compound & symmetry & case & method & remark & result & measured \\
\hline
LiC & Immm & (010) surface plane, 12.1 Å thick layer & PBE+D3(BJ) & - & ionization potential (IP) 6.21 eV & - \\
In$_2$AlAsSb$_2$ & Imm2 & (010) surface plane, 6.6 Å thick layer & HSE06@PBE & - & calculated energy gap 0.79 eV & - \\
SnPtSSe$_3$ & Pm & - & r²SCAN+D3(BJ) & - & calculated largest energy gap near the Fermi level 0.639 eV; calculated occupied-unoccupied gap 0.639 eV & - \\
Ti$_3$Ta$_3$Al$_2$C$_4$ & P3m1 & substitutional gallium impurity at the aluminum site (GaAl) (next to 6 Al and 6 Ta), 1/8 substitution & GGA-PBE & - & unit cell dimension a 3.100 angstrom; c-axis length 18.74 angstrom; ⟨d$_{NN}$⟩ (dopant site, 12-fold coordination) 2.979 angstrom; ΔV/V (per-atom volumes) -0.042 % & - \\
ordered Ge$_{1.5}$Si$_{1.5}$N$_4$ & Pm & neutral nitrogen vacancy (VN) (site 3 of 8), 28 atoms/cell & GGA-PBE & doubtful & total spin moment m$_s$ of the cell 0.467 μ_B; maximum atom-resolved spin moment 0.082 μ_B & - \\
hcp elemental terbium & P6$_3$/mmc & - & GGA-PBE & not the ground state & mean density of states in a window of roughly ±0.2 eV centred on E$_F$ 5.974 states/eV per atom; near-E$_F$ spin polarization -68.48 %; maximum atom-resolved spin moment 5.725 μ_B & ordered moment = 9.5 μB (hcp, for Tb, neutron diffraction) \\
ordered HfTe$_{0.25}$S$_{1.75}$ & - & two-dimensional (2D) nanosheet & GGA-PBEsol & doubtful: the cell and its end members may not have kept one structure & mixing enthalpy ΔH$_{mix}$ with respect to HfS$_2$ and HfTe$_2$ in the same 2D structure 2.722 meV/atom & - \\
InI (indium monoiodide) & Cmcm & (100) surface plane, 7.1 Å thick layer & GGA-PBEsol & - & surface energy σ 0.22 J m⁻² & - \\
CoRhAl$_4$ & R$\bar{3}$m & - & GGA-PBE & - & atomic volume 15.9 Å³ per atom & - \\
LiIO$_3$ (lithium iodate) & P3 & substitutional tin impurity at the iodine site (SnI), 1/6 substitution & GGA-PBEsol & - & ΔE$_{sub}$ -0.40 eV & - \\
NaBeSb & P6$_3$/mmc & neutral antimony-on-beryllium antisite (SbBe), biaxially strained by -1.6% in the (0001) plane, cell of 24 atoms & GGA-PBEsol & - & mean outward relaxation of the nearest neighbours around the defect 0.204 angstrom; displacement d$_{max}$ of the most displaced host atom 0.366 angstrom & - \\
zinc-blende zirconium(IV) carbide & F$\bar{4}$3m & neutral oxygen interstitial ($\mathrm{O_{i}}$), 32-atom host supercell, C-rich regime & LDA & - & E$_{form}$ -2.58 eV & - \\
GaAl$_2$N$_3$ & P3m1 & (11$\bar{2}$0) surface plane, 4.7 Å thick layer & HSE06@PBE & - & calculated smallest valence-to-conduction band gap at the same k-point 2.812 eV & GaAl2N3 (alloy, P63mc): band gap = 4.87 eV (film, optical transmittance and reflectance) \\
W$_2$Mo$_2$Se$_5$Te$_3$ & Cm & neutral tellurium-on-selenium antisite (TeSe) (site 1 of 5), 24 atoms/cell & HSE06@PBE & - & calculated largest energy gap near the Fermi level 1.173 eV; calculated occupied-unoccupied gap 1.173 eV & - \\
YIn$_3$N$_4$ & Pm$\bar{3}$m & substitutional silicon impurity at the nitrogen site (SiN) (next to 6 In), 1/16 substitution & GGA-PBEsol & - & mean density of states in a window of roughly ±0.4 eV centred on E$_F$ 0.245 states/eV per atom & - \\
fluorite-type cobalt disilicide & Fm$\bar{3}$m & - & GGA-PBEsol & - & mean density of states in a window of roughly ±0.4 eV centred on E$_F$ 0.351 states/eV per atom & - \\
NiAs-type MgS & P63/mmc & Li substituting for Mg, 1 in 18 & PET-OMat-S (machine-learned potential) & - & ΔE$_{sub}$ 0.28 eV & - \\
Sn$_6$C$_5$Ge & P3m1 & substitutional phosphorus impurity at the tin site (PSn) (site 2 of 6), 1/18 substitution & GGA-PBEsol & doubtful: the cell isn't fully relaxed & ΔE$_{sub}$ -1.21 eV & - \\
CdI2-type stannic selenide & - & two-dimensional (2D) nanosheet, 4 monolayers & HSEsol & - & calculated smallest valence-to-conduction band gap at the same k-point 1.496 eV & bulk SnSe2 (CdI2 type (C6), P-3m1): smallest direct gap = 1.62 eV (direct transition, optical absorption) \\
B$_6$P$_5$As & Cm & - & GFN1-xTB (tight binding) & - & calculated largest energy gap near the Fermi level 1.942 eV; calculated occupied-unoccupied gap 1.942 eV & - \\
Ca2N & R-3m & - & PET-OMAD-S (machine-learned potential) & - & atomic volume 22.9 Å³ per atom & volume = 24.02 Å³/atom (298 K, diffraction) \\
TiNbCu$_4$ & Amm2 & (110) surface plane, 3.8 Å thick layer & WC & doubtful: it includes the strain energy of another functional's geometry & surface energy σ 2.38 J m⁻² & - \\
open-framework elemental silicon (Si24) & Cmcm & (001) surface plane, H-terminated 12.7 Å slab & GGA-PBEsol & - & electron affinity 3.92 eV & - \\
NiO (nickelous oxide) & R$\bar{3}$m & neutral hydrogen interstitial ($\mathrm{H_{i}}$), 28 atoms/cell & GGA-PBE & doubtful: the moment doesn't fit the electron count, so bands are partly filled on this k-mesh & total spin moment m$_s$ of the cell 0.812 μ_B; maximum atom-resolved spin moment 1.320 μ_B & - \\